- LaIr3 (space group R-3m): RPBE unit cell dimension a 5.443 Å, c 26.834 Å [lab value: a = 5.32, c = 26.34 Å (rhombohedral PuNi3 type, hexagonal setting, diffraction)]
- calcium diiodide (CaI2) (space group P-3m1): r²SCAN0 unit cell dimension a 4.520 Å, c 7.245 Å [lab value: a = 4.48 Å (CdI2 type)]